Na2O2 [P-62m] by r2SCAN0 -> lattice constant a 6.106 Å, lattice constant c 4.407 Å; vs experimental value: a = 6.22, c = 4.47 Å (hexagonal)
MgO [Fm-3m] by B3LYP -> lattice constant a 4.223 Å; vs experimental value: a = 4.21 Å (rock-salt, 298 K)
Pb4B2O10S [P21/c] by SCAN -> lattice constant a 6.959 Å, lattice constant b 15.866 Å, lattice constant c 9.561 Å, cell angle β 109.77 degrees
spinel CdYb2S4 by rVV10 -> lattice constant a 11.213 Å; vs experimental value: a = 11.04 Å (spinel)
alpha-Nb2C [Pnma] by PBE0 -> lattice constant a 10.912 Å, lattice constant b 3.067 Å, lattice constant c 4.963 Å
La5Ge3 [P63/mcm] by revPBE+D3 -> lattice constant a 8.928 Å, lattice constant c 6.727 Å; vs experimental value: a = 8.96, c = 6.8 Å (hexagonal)
Ni12Yb2P7 [P-6] by PBE0 -> lattice constant a 8.990 Å, lattice constant c 3.614 Å; vs experimental value: a = 9.051, c = 3.658 Å (diffraction)
NbYbSr2O6 [P21/c] by DFT-r2SCAN -> lattice constant a 5.786 Å, lattice constant b 5.833 Å, lattice constant c 10.013 Å, cell angle β 125.09 degrees; vs experimental value: a = 5.79, b = 5.817 Å (295 K, neutron powder diffraction, on the paper's own axes)
KSb [P21/c] by optB86b-vdW -> lattice constant a 7.134 Å, lattice constant b 6.957 Å, lattice constant c 13.329 Å, cell angle β 114.95 degrees; vs experimental value: a = 7.156, b = 6.917, c = 13.355 Å (diffraction, on the paper's own axes)
In4Te3 [Pnnm] by DFT-HSE06 -> lattice constant a 12.942 Å, lattice constant b 16.166 Å, lattice constant c 4.447 Å; vs experimental value: a = 12.756, b = 15.63, c = 4.441 Å (diffraction, on the paper's own axes)
Pb3Bi(PO4)3 [Cc] by optB86b-vdW -> lattice constant a 10.413 Å, lattice constant b 14.690 Å, lattice constant c 9.010 Å, cell angle β 125.18 degrees
alpha-Sn [Fd-3m] by DFT-r2SCAN -> lattice constant a 6.568 Å; vs experimental value: a = 6.491 Å (diffraction)
wulfenite (MoPbO4) [I41/a] by HSE06+D3 (remark: D3 may have made this false) -> lattice constant a 5.410 Å, lattice constant c 11.978 Å; vs experimental value: a = 5.431, c = 12.107 Å (scheelite type)
Na2MgC2O6 [R-3] by rVV10 -> lattice constant a 4.961 Å, lattice constant c 16.368 Å; vs experimental value: a = 4.939, c = 16.382 Å (single crystal, synchrotron single-crystal XRD)
tetragonal Na3SbS4 [P-421c] by HSE06+D3 -> lattice constant a 6.946 Å, lattice constant c 7.077 Å; vs experimental value: a = 7.165, c = 7.29 Å (diffraction)
zinc-blende HgSe by vdW-DF2 -> lattice constant a 6.485 Å; vs experimental value: a = 6.086 Å (zincblende, 300 K)